Cu2ScAlO4 [C2/m], +1% uniaxial deformation along [010], cell otherwise fixed
functional: GGA-PBE
remark: doubtful
hole conductivity effective mass (directional harmonic mean): 5.990 m_0

Ta3Zr2C3Si2 [R3m]
functional: GGA-PBE
remark: doubtful: it includes the strain energy of another functional's geometry
formation enthalpy: -0.61 eV atom⁻¹

CuAl [P-6m2]
functional: GGA-PBEsol
volume per atom: 13.3 Å³ per atom
experiment: CuAl (C2/m): volume 14.03 Å³/atom (diffraction)

PtNiSi2 [Pmn21]
functional: GGA-PBEsol
cell length a: 3.499 angstrom
lattice parameter b: 5.341 angstrom
cell length c: 5.755 angstrom
ρ: 9.572 g/cm3
avg. NN distance r_NN: 2.345 angstrom
smallest first-neighbour distance of silicon: 2.341 angstrom

β-cristobalite SiO2 [Fd-3m]
functional: Tersoff (force field)
volume per atom: 18.2 Å³ per atom
experiment: volume 15.04 Å³/atom (diffraction)

zinc-blende CdSe
functional: GGA-PBE
calculated electronic band gap: 0.50 eV
experiment: band gap 1.7 eV (zincblende, 300 K)

Sn2GeSi3N8 [Pm], +2.4% uniaxial deformation along [001], cell otherwise fixed
functional: r²SCAN
electron effective mass m*: 0.33 m_0

Hf2Zr2C3N [R3m], under uniaxial strain of +3% in the [0001] direction
functional: AM05
DOS within ~0.2 eV of E_F: 0.174 states/eV per atom

TiHf2Si6 [C222], at the lattice parameters of TiTa2Si6
functional: r²SCAN
DOS within ~0.2 eV of E_F: 0.331 states/eV per atom

Ni2SiO4 spinel, biaxial ε_∥ = +1.2%, (111) plane
functional: GGA-PBEsol
net magnetization: 0.57 μ_B/atom

InS [R3m], at the lattice parameters of InSe
functional: PBE+D3(BJ)
calculated electronic band gap: 0.39 eV
experiment: unstrained InS (β, orthorhombic, Pnnm): band gap 2.07 eV (indirect)

HfSiO4 [F-43m], at 1.5 GPa
functional: GW (G0W0@PBE)
calculated electronic band gap: 7.12 eV
experiment: HfSiO4 (amorphous) at ambient pressure: band gap 6.0 eV

Ga4As2NSb [Pm]
functional: PET-OMat-S (machine-learned potential)
remark: without LO-TO splitting
highest Γ-point phonon frequency: 496 cm-1

Fe3AlC [Pm-3m], at the lattice parameters of Ti3AlC
functional: r²SCAN
net magnetization: 1.59 μ_B/atom

zinc-blende InAs, biaxial ε_∥ = +1.2%, (111) plane
functional: CHGNet 0.3.0 (machine-learned potential)
remark: without LO-TO splitting
highest Γ-point phonon frequency: 121 cm-1
experiment: unstrained InAs (F-43m): highest zone-centre phonon 215 cm⁻¹ (polycrystal, far-infrared reflectivity)

MgGeO2 [P4mm], under 6 GPa pressure
functional: GGA-PBE
hole conductivity effective mass (directional harmonic mean): 0.653 m_0

LiCuMn2O4 [P-1], -2.4% biaxial strain in the (001) plane
functional: GGA-PBE
largest local spin magnetic moment μ_spin: 3.630 μB
strain-induced change in total energy: 9.333 meV per atom
avg. in-plane stress (+ = tension): -5.028 GPa

Sr2HfZrO6 [P4/mbm], biaxial ε_∥ = -1.2%, (001) plane
functional: GGA-PBE
cell length a: 5.727 angstrom
cell length c: 8.419 angstrom
ρ: 6.506 g/cm3
avg. NN distance r_NN: 2.188 angstrom
smallest first-neighbour distance of hafnium: 2.073 angstrom
longest center-to-vertex distance in the Hf coordination polyhedron: 2.092 angstrom

ordered Ge0.3Si0.7 [Imm2]
functional: GFN1-xTB (tight binding)
calculated electronic band gap: 0.28 eV
experiment: Ge0.3Si0.7 (alloy, amorphous): optical gap 1.5 eV (film, hydrogenated amorphous alloy)

HfZr2Ni3 [Amm2], +3.6% uniaxial strain along [100]
functional: GGA-PBE
cell length a: 12.65 angstrom
lattice parameter b: 3.235 angstrom
cell length c: 9.808 angstrom
ρ: 8.885 g/cm3
avg. NN distance r_NN: 2.684 angstrom
smallest first-neighbour distance of zirconium: 2.706 angstrom

Sc5InN6 [C2/m]
functional: LDA
hole conductivity effective mass (directional harmonic mean): 0.525 m_0

AlPS4 [I222], biaxial ε_∥ = +2.4%, (001) plane
functional: MACE-MPA-0+D3(BJ) (machine-learned potential)
remark: doubtful: it relaxed to a cell whose proportions differ from the given one's by over 8%
lowest Γ-point phonon frequency excluding acoustic modes (imaginary reported as negative): 63.06 cm-1

PtHg2 [P4/mmm]
functional: GGA-PBEsol
remark: without LO-TO splitting
highest Γ-point phonon frequency: 168 cm-1

ordered In0.5Al0.5N [Cm]
functional: GGA-PBE
volume per atom: 13.1 Å³ per atom

W2Ta [P-3m1]
functional: r²SCAN
DOS within ~0.2 eV of E_F: 0.430 states/eV per atom
average Fermi velocity: 7.301 10⁵ m/s

Bi2SbS3 [P3m1]
functional: PBE+rVV10L
formation enthalpy: -0.31 eV atom⁻¹

B2 CdAg
functional: r²SCAN
volume per atom: 18.7 Å³ per atom
experiment: volume 18.46 Å³/atom (diffraction)

ordered Ga0.25Al0.75N [P3m1], +3% (0001) biaxial strain, out-of-plane dimension fixed
functional: GGA-PBEsol
lowest Γ-point phonon frequency excluding acoustic modes (imaginary reported as negative): 135.6 cm-1
relative permittivity ε_r (electronic contribution, averaged over directions): 5.007

Hf10NiBi5 [I422]
functional: GGA-PBE
calculated E_CBM − E_VBM over the mesh k-points only (may exceed the true E_g, taken as 0 if below 0.1 eV): 0.00 eV

CdSnGe2O7 [C2], under uniaxial strain of -2% in the [100] direction
functional: MACE-MPA-0 (machine-learned potential)
volume per atom: 13.3 Å³ per atom

Hf3Si3N8 [P-6]
functional: r²SCAN
electron effective mass m*: 0.44 m_0

ordered Ge0.5Si0.5O2 [P6_3], biaxial ε_∥ = -1%, (0001) plane
functional: MACE-MPA-0 (machine-learned potential)
volume per atom: 16.9 Å³ per atom